At the SG4 level, ThCr2Si2-type SrCo₂Si₂ (space group I4/mmm) shows a volume of 15.9 Å³ per atom.
At the MACE-MPA-0 (machine-learned potential) level, Ti4C2SSe (space group P-6m2) shows a bulk modulus of 169 GPa.
According to PET-MAD-S 1.6 (machine-learned potential), PbCl2-type CaF₂ has a volume of 12.3 Å³ per atom. In experiments on CaF2 (Fm-3m), the volume is 13.59 Å³/atom (diffraction).
At the HSE03 level, CoCuSn₄ (space group P4/mmm) shows a calculated VBM–CBM gap of 0.00 eV.
According to LDA (VWN), YAu₂ (space group I4/mmm) (at the lattice parameters of HfAu₂) has a calculated VBM–CBM gap of 0.00 eV.
According to LDA, Cd₃Sn₂Te₅ (space group C2/m) has a lowest zone-centre optic mode frequency (negative when imaginary) of 40.36 cm-1.
According to HISS+SOC, Ga5N2PAs2 (space group Cm) has a calculated direct band gap of 1.316 eV and a hole conductivity effective mass (directional harmonic mean) of 0.236 m₀.
At the r2SCAN level, TiPt₆Pd (space group P4/mmm) (at 15 GPa) shows a lowest zone-centre optic mode frequency (negative when imaginary) of 94.18 cm-1.
At the HSE06 level, BaPdZn₃ (space group I4mm) shows a volume of 22.2 Å³ per atom.
At the optB86b-vdW level, Ta₂AlCo₅ (space group C222) (uniaxially strained by -1.2% along [100]) shows a magnetic moment of 0.22 μB per atom.
According to LDA, Sc₂TiN₂ (space group Immm) (at the lattice parameters of Sc₂ZrN₂) has an electronic density of states near the Fermi level (within about 0.2 eV) of 0.638 states/eV per atom.
At the PBEsol level, Li₄CuPBrCl (space group Imm2) shows a calculated direct band gap of 0.944 eV.